cubic antiperovskite Ca3PN; r2SCAN+rVV10; shear modulus μ 59 GPa; elastic modulus 139 GPa
BiGa2P (I-42d), (110) facet; r2SCAN+rVV10; surface energy σ 0.70 J/m2
ilmenite-type TlSbO3 (R-3); r2SCAN+rVV10; magnetic moment 0.00 Bohr magnetons per atom
AlTi3C2 MAX phase; r2SCAN, at 300 K with vibrations; equilibrium volume at 300 K (r2SCAN + phonons) 12.79 Å3/atom
InAl(BO3)2 (R-3); HSEsol; calculated minimum direct band gap 6.26 eV; theoretical density 4.83 g/cc; E_hull (compound itself excluded from the hull) -5 meV per atom
Ni3Sn2 (Pnma), (001) surface, no spin; r2SCAN; E_vac − E_F 4.70 eV
CoVB3 (Cmcm); r2SCAN; V/N 7.7 Å3/atom; vs measured: volume 7.95 Å³/atom (diffraction)
In2Bi4S9 (P-3c1); r2SCAN+rVV10; aa component of the lattice thermal conductivity tensor at 300 K (BTE with r2SCAN force constants) 1.22 W m⁻¹ K⁻¹; phonon thermal conductivity along b at 300 K from r²SCAN Boltzmann transport calculations 1.22 W m⁻¹ K⁻¹; κ_L,c(300 K) from DFT (r2SCAN) + phonon BTE 1.43 W m⁻¹ K⁻¹; phonon mean free path at which the normalized cumulative κ_L reaches 0.5 (BTE with r2SCAN, T = 300 K) 24.8 nm; direction-averaged phonon thermal conductivity of the isotopically pure crystal at 300 K from the Boltzmann transport equation with r2SCAN 1.29 W m⁻¹ K⁻¹; τ_4ph⁻¹/τ_tot⁻¹ for heat-carrying modes (r2SCAN-BTE, T = 300 K) 9.1 %